r2SCAN run on LaScB2O6 [R-3, #148], +1.5% [11-20] uniaxial strain finished: atomic volume = 11.9 Å³ per atom
MACE-MPA-0 (machine-learned potential) run on TiGeO4 [Cmmm], on the lattice of SnGeO4 finished: G_Hill = 91.74 GPa, Young's modulus (Voigt–Reuss–Hill average) = 224.7 GPa, polycrystalline Poisson's ratio ν (Hill average) = 0.225, aggregate compressional wave velocity V_P = 7.502 km/s, aggregate shear-wave velocity V_S = 4.471 km/s, Debye temperature derived from elastic moduli = 660.0 K
SCAN run on boron suboxide [R-3m, #166], -3% [0001] uniaxial strain finished: atomic volume = 7.1 Å³ per atom; vs experimental value: unstrained B6O (R-3m): volume = 7.34 Å³/atom (diffraction)
PBE run on Li2PbMgAsPO8 [P3] finished: atomic volume = 11.9 Å³ per atom
LAK run on InGaAlP3 [P3m1], -1% biaxial strain in the (0001) plane finished: theoretical electronic band gap = 1.93 eV
PBEsol run on Sn2SiGeO8 [P1, #1], -1.6% (010) biaxial strain finished: lattice parameter a = 5.143 Å, b-axis lattice constant = 5.254 Å, cell length c = 9.000 Å, ρ_calc = 3.632 g/cm³, nearest-neighbor distance averaged over all atoms = 1.782 Å, minimum distance from Ge to its nearest neighbors = 1.746 Å
MACE-MPA-0 (machine-learned potential) run on T2-V5B2Si finished: atomic volume = 11.4 Å³ per atom; vs experimental value: volume = 11.38 Å³/atom (diffraction)
r2SCAN+D3(BJ) run on lithium tetrachlorogallate [C2/m, #12], +3% [010] uniaxial strain finished: theoretical electronic band gap = 3.69 eV